Simulation summary

Compound, Space group, Case, Theory, Remark, Result, experiment
In4Sc3Hf, I4/mmm, -, r²SCAN, -, lowest zone-center optical phonon frequency (negative if imaginary) 58.97 cm⁻¹, -
Pt2Mo-type Ni2V, Immm, "(001)-plane biaxial strain: -2.4%, cell clamped out of plane", r²SCAN, -, mean nearest-neighbour distance 2.443 Å; shortest Ni nearest-neighbour distance 2.443 Å; longest Ni bond length in the first coordination shell 2.530 Å, -
Ruddlesden-Popper barium orthostannate, -, -, PBEsol, -, maximum phonon frequency at Γ (simulation cell) 699.8 cm⁻¹, -
Heusler ScCu2In, Fm-3m, -, PBEsol, -, volume per atom 16 Å3/atom, volume = 16.09 Å³/atom (diffraction)
Y2TeS, P63/mmc, -, PBEsol, -, electrical resistivity at 300 K 25 micro-ohm cm, -
TlKBr2, P4/mmm, -, PBEsol, -, polycrystalline shear modulus in the Voigt-Reuss-Hill approximation 7.72 GPa; Young's modulus (Voigt–Reuss–Hill average) 20.31 GPa; maximum phonon frequency at Γ (simulation cell) 118.8 cm⁻¹; excess enthalpy over a mechanical mixture of Fm-3m KBr and Fm-3m TlBr -6.725 meV/atom; Hill-averaged Poisson ratio 0.316; longitudinal sound speed in the polycrystalline material 2.456 km s⁻¹, -
HfSc2CaO6, R-3, -, MACE-MPA-0 (machine-learned potential), -, C44 28.81 GPa; Hill-averaged Poisson ratio 0.257; longitudinal sound speed in the polycrystalline material 6.052 km s⁻¹; transverse wave speed cT in a polycrystalline solid 3.459 km s⁻¹; Debye temperature derived from elastic moduli 470.4 K, -
InLuB2O6, R-3, -, r²SCAN+D3(BJ)-ATM, -, mean clamped-ion dielectric constant 3.344; orientationally averaged refractive index in the long-wavelength limit 1.829; birefringence (ne − no) -0.092, -
Hf3Te2, I4/mmm, +4.5% uniaxial deformation along [100], HSE06+D3(BJ), -, volume per atom 23 Å3/atom, -
Zr3SeS5, R3, ε_biax = +1% in the (0001) plane, r²SCAN+D3(BJ), -, elastic strain energy 2.302 meV/atom; half-trace of the in-plane stress tensor (compression negative) 1.557 GPa, -
TiNiPt5, P4/mmm, -, r²SCAN, -, volume per atom 15 Å3/atom, -
InNaS2, P3m1, -, PBEsol, -, hole eff. mass (directional harmonic avg.) 0.698 m0, -
WSrRa2O6, C2/m, -, TASK, -, computed bandgap energy 3.9 eV, -
BaMgAl3, I-4m2, +2% uniaxial strain along [100], PBEsol+D3(BJ), -, "density of states within about 0.2 eV of the Fermi energy 0.359 states/eV per atom; elastic strain energy 2.313 meV/atom; σ (uniaxial, tension positive) 1.505 GPa", -
Sn4Pd, Ccce, in the unit cell of AuSn4, MACE-MPA-0 (machine-learned potential), without LO-TO splitting, top zone-centre optical mode 124 cm⁻¹, -
Mg5S4Te, I-4m2, ε_biax = -2% in the (001) plane, PBEsol, -, elastic strain energy 2.598 meV/atom; half-trace of the in-plane stress tensor (compression negative) -0.881 GPa, -